## Ga2SiTe [I-42d]
r2SCAN+rVV10 results
lattice thermal conductivity along a at 300 K by the Boltzmann equation in r2SCAN: 12.77 W/(m K)
lattice thermal conductivity along b at 300 K by the Boltzmann equation in r2SCAN: 12.77 W/(m K)
lattice thermal conductivity along c at 300 K by the Boltzmann equation in r2SCAN: 11.12 W/(m K)
free path beyond which half of the heat is carried at 300 K by the Boltzmann equation in r2SCAN: 165.9 nm
mean lattice thermal conductivity with one isotope of each element at 300 K by the Boltzmann equation in r2SCAN: 12.62 W/(m K)
share of the heat-carrying phonons' scattering that is by four-phonon collisions at 300 K by the Boltzmann equation in r2SCAN: 10.2 %

## Ag2Ga2SeS3 [No. 5]
r2SCAN results
lattice thermal conductivity along a at 300 K by the Boltzmann equation in r2SCAN: 0.76 W/(m K)
lattice thermal conductivity along b at 300 K by the Boltzmann equation in r2SCAN: 0.74 W/(m K)
lattice thermal conductivity along c at 300 K by the Boltzmann equation in r2SCAN: 0.85 W/(m K)
free path beyond which half of the heat is carried at 300 K by the Boltzmann equation in r2SCAN: 7.0 nm
mean lattice thermal conductivity with one isotope of each element at 300 K by the Boltzmann equation in r2SCAN: 0.77 W/(m K)
share of the heat-carrying phonons' scattering that is by four-phonon collisions at 300 K by the Boltzmann equation in r2SCAN: 28.3 %

## Ba2GeAs2 [P21/c]
r2SCAN results
lattice thermal conductivity along a at 300 K by the Boltzmann equation in r2SCAN: 1.44 W/(m K)
lattice thermal conductivity along b at 300 K by the Boltzmann equation in r2SCAN: 1.55 W/(m K)
lattice thermal conductivity along c at 300 K by the Boltzmann equation in r2SCAN: 1.54 W/(m K)
free path beyond which half of the heat is carried at 300 K by the Boltzmann equation in r2SCAN: 27.1 nm
mean lattice thermal conductivity with one isotope of each element at 300 K by the Boltzmann equation in r2SCAN: 1.53 W/(m K)
share of the heat-carrying phonons' scattering that is by four-phonon collisions at 300 K by the Boltzmann equation in r2SCAN: 5.7 %

## AgInTe2 [No. 122]
r2SCAN+rVV10 results
lattice thermal conductivity along a at 300 K by the Boltzmann equation in r2SCAN: 1.53 W/(m K)
lattice thermal conductivity along b at 300 K by the Boltzmann equation in r2SCAN: 1.53 W/(m K)
lattice thermal conductivity along c at 300 K by the Boltzmann equation in r2SCAN: 1.69 W/(m K)
free path beyond which half of the heat is carried at 300 K by the Boltzmann equation in r2SCAN: 89.1 nm
mean lattice thermal conductivity with one isotope of each element at 300 K by the Boltzmann equation in r2SCAN: 1.59 W/(m K)
share of the heat-carrying phonons' scattering that is by four-phonon collisions at 300 K by the Boltzmann equation in r2SCAN: 34.8 %
experimental value: thermal conductivity 1.57 W/(m K) (polycrystal, 295 K, less the electrons' part, laser flash), thermal conductivity 1.55 W/(m K) (chalcopyrite)

## Cu2GaBS4 [No. 82]
r2SCAN+rVV10 results
lattice thermal conductivity along a at 300 K by the Boltzmann equation in r2SCAN: 7.53 W/(m K)
lattice thermal conductivity along b at 300 K by the Boltzmann equation in r2SCAN: 7.53 W/(m K)
lattice thermal conductivity along c at 300 K by the Boltzmann equation in r2SCAN: 7.92 W/(m K)
free path beyond which half of the heat is carried at 300 K by the Boltzmann equation in r2SCAN: 130.2 nm
mean lattice thermal conductivity with one isotope of each element at 300 K by the Boltzmann equation in r2SCAN: 7.74 W/(m K)
share of the heat-carrying phonons' scattering that is by four-phonon collisions at 300 K by the Boltzmann equation in r2SCAN: 9.0 %

## defect chalcopyrite HgAl2Te4
r2SCAN results
lattice thermal conductivity along a at 300 K by the Boltzmann equation in r2SCAN: 1.87 W/(m K)
lattice thermal conductivity along b at 300 K by the Boltzmann equation in r2SCAN: 1.87 W/(m K)
lattice thermal conductivity along c at 300 K by the Boltzmann equation in r2SCAN: 1.81 W/(m K)
free path beyond which half of the heat is carried at 300 K by the Boltzmann equation in r2SCAN: 95.5 nm
mean lattice thermal conductivity with one isotope of each element at 300 K by the Boltzmann equation in r2SCAN: 1.87 W/(m K)
share of the heat-carrying phonons' scattering that is by four-phonon collisions at 300 K by the Boltzmann equation in r2SCAN: 13.4 %

## BaYAgTe3 [No. 63]
r2SCAN+rVV10 results
lattice thermal conductivity along a at 300 K by the Boltzmann equation in r2SCAN: 1.98 W/(m K)
lattice thermal conductivity along b at 300 K by the Boltzmann equation in r2SCAN: 0.97 W/(m K)
lattice thermal conductivity along c at 300 K by the Boltzmann equation in r2SCAN: 1.28 W/(m K)
free path beyond which half of the heat is carried at 300 K by the Boltzmann equation in r2SCAN: 20.5 nm
mean lattice thermal conductivity with one isotope of each element at 300 K by the Boltzmann equation in r2SCAN: 1.42 W/(m K)
share of the heat-carrying phonons' scattering that is by four-phonon collisions at 300 K by the Boltzmann equation in r2SCAN: 12.9 %

## α-Zn3(PO4)2
r2SCAN results
lattice thermal conductivity along a at 300 K by the Boltzmann equation in r2SCAN: 2.57 W/(m K)
lattice thermal conductivity along b at 300 K by the Boltzmann equation in r2SCAN: 2.55 W/(m K)
lattice thermal conductivity along c at 300 K by the Boltzmann equation in r2SCAN: 1.87 W/(m K)
free path beyond which half of the heat is carried at 300 K by the Boltzmann equation in r2SCAN: 19.3 nm
mean lattice thermal conductivity with one isotope of each element at 300 K by the Boltzmann equation in r2SCAN: 2.29 W/(m K)
share of the heat-carrying phonons' scattering that is by four-phonon collisions at 300 K by the Boltzmann equation in r2SCAN: 24.6 %

## Mg5CdS6 [No. 12]
r2SCAN results
lattice thermal conductivity along a at 300 K by the Boltzmann equation in r2SCAN: 4.48 W/(m K)
lattice thermal conductivity along b at 300 K by the Boltzmann equation in r2SCAN: 4.30 W/(m K)
lattice thermal conductivity along c at 300 K by the Boltzmann equation in r2SCAN: 4.69 W/(m K)
free path beyond which half of the heat is carried at 300 K by the Boltzmann equation in r2SCAN: 22.7 nm
mean lattice thermal conductivity with one isotope of each element at 300 K by the Boltzmann equation in r2SCAN: 4.48 W/(m K)
share of the heat-carrying phonons' scattering that is by four-phonon collisions at 300 K by the Boltzmann equation in r2SCAN: 12.5 %

## Ca3(BO3)2 [No. 167]
r2SCAN results
lattice thermal conductivity along a at 300 K by the Boltzmann equation in r2SCAN: 2.12 W/(m K)
lattice thermal conductivity along b at 300 K by the Boltzmann equation in r2SCAN: 2.12 W/(m K)
lattice thermal conductivity along c at 300 K by the Boltzmann equation in r2SCAN: 1.98 W/(m K)
free path beyond which half of the heat is carried at 300 K by the Boltzmann equation in r2SCAN: 1.7 nm
mean lattice thermal conductivity with one isotope of each element at 300 K by the Boltzmann equation in r2SCAN: 2.22 W/(m K)
share of the heat-carrying phonons' scattering that is by four-phonon collisions at 300 K by the Boltzmann equation in r2SCAN: 21.4 %

## CsAsTeO6 [No. 149]
r2SCAN results
lattice thermal conductivity along a at 300 K by the Boltzmann equation in r2SCAN: 8.69 W/(m K)
lattice thermal conductivity along b at 300 K by the Boltzmann equation in r2SCAN: 8.69 W/(m K)
lattice thermal conductivity along c at 300 K by the Boltzmann equation in r2SCAN: 1.22 W/(m K)
free path beyond which half of the heat is carried at 300 K by the Boltzmann equation in r2SCAN: 19.6 nm
mean lattice thermal conductivity with one isotope of each element at 300 K by the Boltzmann equation in r2SCAN: 6.27 W/(m K)
share of the heat-carrying phonons' scattering that is by four-phonon collisions at 300 K by the Boltzmann equation in r2SCAN: 8.5 %

## SrGa2Sb2 [No. 10]
r2SCAN results
lattice thermal conductivity along a at 300 K by the Boltzmann equation in r2SCAN: 3.61 W/(m K)
lattice thermal conductivity along b at 300 K by the Boltzmann equation in r2SCAN: 4.46 W/(m K)
lattice thermal conductivity along c at 300 K by the Boltzmann equation in r2SCAN: 3.29 W/(m K)
free path beyond which half of the heat is carried at 300 K by the Boltzmann equation in r2SCAN: 29.7 nm
mean lattice thermal conductivity with one isotope of each element at 300 K by the Boltzmann equation in r2SCAN: 3.84 W/(m K)
share of the heat-carrying phonons' scattering that is by four-phonon collisions at 300 K by the Boltzmann equation in r2SCAN: 6.9 %